First-principles data

| compound | symmetry | functional | remark | highest zone-center phonon [cm-1] | measured |
|---|---|---|---|---|---|
| CrAsO4 | Imma | r2SCAN+U | without LO-TO splitting | 951 | - |
| hexagonal NH6InP2O6 | No. 186 | r2SCAN+rVV10 | has imaginary modes; without LO-TO splitting | 3470 | - |
| triclinic Tl2GeSe3 | No. 2 | r2SCAN+rVV10 | without LO-TO splitting | 301 | - |
| Ba4SrTe5 | I4/mmm | r2SCAN+rVV10 | without LO-TO splitting | 134 | - |
| cubic double perovskite NbYBa2O6 | - | r²SCAN | has imaginary modes; without LO-TO splitting | 808 | highest zone-centre phonon 806 cm⁻¹ (powder, Raman) |
| KCoPO4·H2O | Pc | r2SCAN+U | without LO-TO splitting | 3502 | - |
| tetragonal In2SnTe4 (indium tin telluride) | No. 82 | r2SCAN+rVV10 | without LO-TO splitting | 176 | - |
| AgInW2O8 | C2/c | r²SCAN | without LO-TO splitting | 897 | - |